Task: estimate the DFT (r2SCAN) result for CeNi4Ga (Cmmm).
Answer: net magnetic moment μ 0.0 μ_B/atom

Task: estimate the hybrid DFT (HSE06) result for Y2Se2S (Immm).
Answer: computed energy gap 1.9 eV

Task: estimate the DFT (r2SCAN) result for CsCl-type LiPd (Pm-3m).
Answer: electrical resistivity of a square nanowire 8 nm wide at 300 K (r2SCAN) 12.5 micro-ohm cm

Q: What does derived from a sum over the Fermi surface (r2SCAN on LDA's structure, without spin-orbit coupling) give for Y8C3I9 (C2/m)?
A: The ratio of the largest to the intermediate principal plasma frequency is 5.4.

Q: What does r2SCAN+rVV10 give for Mo4O11Br2 (C2)?
A: The ΔHf is -1.9 eV/atom.

Task: estimate the DFT (r2SCAN) result for NbB2 (P63/mmc) (remark: the magnetic order is undecided).
Answer: highest magnetic moment on any atom 0.27 Bohr magnetons, net magnetization 0.26 T, absolute spin polarisation at the Fermi level 42 % and E(lowest non-FM order) − E(FM) 3 meV per magnetic atom

Task: estimate the DFT (r2SCAN) result for LiWIr2 (R3m).
Answer: ρ_calc 16.47 g cm⁻³, cohesive energy (E_coh) 6.12 eV/atom and total density of states (TDOS) at EF 0.48 per eV per atom

Q: What does DFT (r2SCAN) give for InGa2BO6 (Pnma) (remark: or more)?
A: The mh* along the heaviest direction is 50 m0.

Q: What does r2SCAN+rVV10 give for LiYSe2 (R3m)?
A: The computed energy gap is 0.8 eV.

Task: estimate the DFT (r2SCAN) result for CsNi3TlSe2 (R-3m).
Answer: ρ_calc 6.12 g cm⁻³, energy above the convex hull of competing phases 107 meV per atom, cohesive energy (E_coh) 3.54 eV/atom and total density of states (TDOS) at EF 0.09 per eV per atom

Q: What does r2SCAN, of the electrons alone, at long wavelengths give for CuPaCl6 (R3)?
A: The refractive index n is 2.051 and the Δn is 0.477.

Task: estimate the DFT (r2SCAN) result for Fe2AlSi (Fm-3m) (remark: the magnetic order is undecided).
Answer: highest magnetic moment on any atom 0.20 Bohr magnetons, net magnetization 0.10 T, absolute spin polarisation at the Fermi level 54 % and E(lowest non-FM order) − E(FM) 3 meV per magnetic atom

Task: estimate the hybrid DFT (HSE06) result for AgAu3O6 (Pc).
Answer: computed minimum direct band gap 1.98 eV and computed band gap in the presence of spin-orbit coupling 1.73 eV

Task: estimate the hybrid DFT (HSE06) result for InSnCl3 (Cmc2_1).
Answer: computed minimum direct band gap 2.51 eV

Task: estimate the DFT (r2SCAN) result for PbPdF4 (I4/mcm) (temperature: 300).
Answer: lattice thermal conductivity along the most conductive direction at 300 K (BTE, r2SCAN) 2.29 W/m-K, worst-direction phonon thermal conductivity kph at 300 K (Boltzmann transport, r2SCAN) 1.70 W/m-K, lattice thermal conductivity anisotropy ratio κ_max/κ_min at 300 K (BTE, r2SCAN) 1.35, average lattice thermal conductivity κL at 300 K without isotope scattering (Boltzmann transport equation, r2SCAN) 1.90 W/m-K, r2SCAN average phonon linewidth-to-frequency ratio at 300 K 5.8 % and relative coherence contribution to the lattice thermal conductivity at 300 K (BTE, r2SCAN) 18 %

Task: estimate the DFT (r2SCAN) result for Li6MgTiN4 (I-4).
Answer: average volume per atom 10 Å³ per atom

Task: estimate the DFT (r2SCAN) result for BaMg3TiN4 (I4_1/a).
Answer: ΔHf -1.2 eV/atom

Task: estimate the DFT (r2SCAN) result for RbIrPbH6 (P6_3mc).
Answer: net magnetic moment μ 0.0 μ_B/atom

Q: What does DFT (r2SCAN) give for Li2PbGeS4 (P4122)?
A: The net magnetic moment μ is 0.0 μ_B/atom.

Task: estimate the DFT (r2SCAN) result for K2PtS2 (Immm).
Answer: ΔHf -1.1 eV/atom

Q: What does r2SCAN, Reuss's bound at 300 K give for Li2ZrF6 (P-31m)?
A: The bulk modulus in the Reuss approximation at T = 300 K from the r2SCAN meta-GGA is 56.8 GPa.

Q: What does PBEsol with the coupling to phonons give for HfVSi (P4/nmm)?
A: The Sommerfeld constant γ is 3.71 mJ/(mol K²).

Q: What does r2SCAN+rVV10 give for SnGe2Cl6 (P-31m)?
A: The ρ_calc is 3.27 g cm⁻³ and the cohesive energy (E_coh) is 3.11 eV/atom.

Task: estimate the strained cells' levels (r2SCAN, without spin-orbit coupling) result for ZnBe4S5 (Cmc2_1) (temperature: 300, bands: hse06, carriers: holes, doping: 19).
Answer: deformation potential E_def of the valence band 2.3 eV

Task: estimate the DD-r2SCANH with spin-orbit coupling result for CuGaSi2As4 (I-4).
Answer: computed energy gap 0.9 eV

Task: estimate the DFT (r2SCAN) result for alpha-TiNBr (Pmmn).
Answer: net magnetic moment μ 0.0 μ_B/atom

Task: estimate the DFT (r2SCAN) result for ThHf3O8 (P-42m).
Answer: average volume per atom 12 Å³ per atom

Q: What does isotropic Eliashberg theory in PBEsol give for Zr4PtCu (I422)?
A: The isotropic Migdal–Eliashberg critical temperature is 2.0 K.

Q: What does a learned potential, on a structure that the potential relaxed and DFT didn't give for YOCl (P3m1)?
A: The mean atomic volume of the structure optimised with a machine-learned potential and not with DFT is 19.53 Å³ per atom, the ΔEf with both energy and relaxation from an ML potential instead of DFT is -3.306 eV/atom and the ML-potential decomposition energy (negative if stable, structure relaxed by the potential and not by DFT) is 215 meV per atom.
Experimentally, YOCl (P4/nmm) has a volume of 16.75 Å³/atom (diffraction) and a formation enthalpy of -1005 kJ/mol, or -3.472 eV/atom (powder, 298 K, solution calorimetry in 4 N HCl).

Task: estimate the PBEsol, quasi-harmonic to first order result for LuRh2In (Fm-3m).
Answer: PBEsol coefficient of linear thermal expansion (CLTE) at 300 K, averaged over the three axes 10.1 ppm/K, average linear thermal expansion coefficient from 300 to 1000 K calculated with PBEsol 10.5 ppm/K, mode-averaged Grüneisen parameter at 300 K calculated with the PBEsol functional 1.98 and PBEsol thermal pressure coefficient at 300 K 4.68 MPa/K

Q: What does DFT (r2SCAN) give for Na2AgBi (Cmcm) (temperature: 600, doping: 19)?
A: The conductivity effective mass m*c for 10¹⁹ cm⁻³ n-type doping at 600 K is 0.33 m0, the Fermi surface complexity factor at an electron concentration of 10¹⁹ cm⁻³ and 600 K is 1.9, the peak thermoelectric power factor (PF) for electrons along the most favorable axis at 600 K with a constant relaxation time of 10 fs is 57.0 μW/(cm K²), the hole conductivity effective mass at 600 K and a carrier concentration of 10¹⁹ cm⁻³ is 0.54 m0, the p-type complexity factor Nv*K* at 600 K and p = 10¹⁹ cm⁻³ is 4.2 and the maximum p-type power factor along the best axis at 600 K (τ = 10 fs) is 101.9 μW/(cm K²).

Q: What does r2SCAN+rVV10 give for Nb3V4Pd (Im-3m)?
A: The ρ_calc is 8.05 g cm⁻³, the energy above the convex hull of competing phases is 76 meV per atom, the cohesive energy (E_coh) is 5.62 eV/atom and the total density of states (TDOS) at EF is 0.67 per eV per atom.